{"compound": "Na3Pt2H9", "space_group": "P-3m1", "method": "DFT (r2SCAN)", "ρ_calc [g/cm³]": 5.55, "energy above the convex hull of competing phases [meV per atom]": 124, "cohesive energy of the solid [eV per atom]": 2.84, "electronic density of states at the Fermi level N(EF) [per eV per atom]": 0.18}
{"compound": "NaCuSe", "space_group": "P63/mmc", "method": "r2SCAN+rVV10", "ρ_calc [g/cm³]": 4.71, "energy above the convex hull of competing phases [meV per atom]": 30, "cohesive energy of the solid [eV per atom]": 3.37}
{"compound": "KNO3", "space_group": "P6322", "method": "DFT (r2SCAN)", "remark": "without LO-TO splitting", "top zone-centre optical mode [cm⁻¹]": 1403}
{"compound": "CsAg2PS4", "space_group": "C2", "method": "r2SCAN+rVV10", "average volume per atom [Å³ per atom]": 24.8}
{"compound": "NHF6", "space_group": "I-4m2", "method": "r2SCAN+rVV10", "E_f [eV per atom]": -0.72}
{"compound": "LuIrSi", "space_group": "Pnma", "lab value": "volume = 16.97 Å³/atom (diffraction)", "method": "DFT-PBE", "average volume per atom [Å³ per atom]": 17.3}
{"compound": "CaGeN2", "space_group": "Pna21", "method": "DFT (r2SCAN)", "electron effective mass for density of states calculations [m_e]": 0.33, "lightest principal electron mass [m_e]": 0.30, "m*e along the heaviest axis [m_e]": 0.39, "vertical energy gap from the conduction band edge to the next band up [eV]": 1.06, "valence-band DOS effective mass [m_e]": 9.52, "hole effective mass in the lightest direction [m_e]": 1.81}
{"compound": "ordered Zr0.5Ti0.5O2", "space_group": "Pnc2", "lab value": "Zr0.5Ti0.5O2 (alloy, Pbcn): band gap = 3.65 eV (diffuse reflectance at room temperature)", "method": "DD-r2SCANH with spin-orbit coupling", "calculated E_gap [eV]": 5.26}